Calculated properties

| Formula | Symmetry | System | Theory | Theoretical min. direct gap [eV] | observed |
|---|---|---|---|---|---|
| TaSbO5 | I4mm | pressurized to 10 GPa | LAK | 2.324 | - |
| InGa3Te2Se2 | P3m1 | biaxial ε∥ = -1%, (0001) plane | PBE+D3(BJ) | 0.452 | - |
| beta-trisilicon tetranitride | - | - | GGA-PBE | 4.518 | Si3N4 (c (cubic), Fd-3m): band gap = 4.8 eV |
| Ge9Si5 | R3m | biaxial ε∥ = +1.6%, (0001) plane | GGA-PBE | 0.229 | - |
| zinc-blende cadmium monosulfide | - | - | PBE0 | 2.611 | band gap = 2.4 eV (zincblende, 300 K, direct) |
| Cu2CdSiSe4 | I-4 | - | PBE+D3(BJ) | 0.377 | - |
| rock-salt lead monotelluride | Fm-3m | - | GW (G0W0@LDA) | 1.006 | smallest direct gap = 0.32 eV (rocksalt, 300 K) |
| InAlPSb | Pmm2 | -3% uniaxial strain along [001], other dimensions held | GW (G0W0@LDA) | 0.682 | - |
| SnPbZrTiO6 | Imm2 | ε_biax = +2.4% in the (001) plane, all other strains zero | GGA-PBEsol | 2.040 | - |
| α-trizinc diphosphide | - | - | HSEsol | 1.065 | band gap = 1.5 eV |
| In2GaAl3As6 | Cm | - | PBE+D3 | 0.498 | - |
| Al3GaSb2As2 | Cmm2 | biaxial ε∥ = +1.2%, (001) plane | HSE06@PBE | 1.087 | - |
| SnGeSi2O8 | P3 | pressurized to 6 GPa | GGA-PBE | 2.940 | - |
| Zn4S3Se | P3m1 | uniaxial strain ∥ [11-20]: +2%, transverse dimensions constant | HSE06@PBE | 2.615 | - |
| mercury(II) sulfide | F-43m | same cell size and shape as HgSe | B3LYP | 0.541 | HgS (F-43m): optical gap = 0.54 eV (film, absorption edge from transmission and reflection) |
| indium(II) selenide | - | sheet | LAK | 1.889 | - |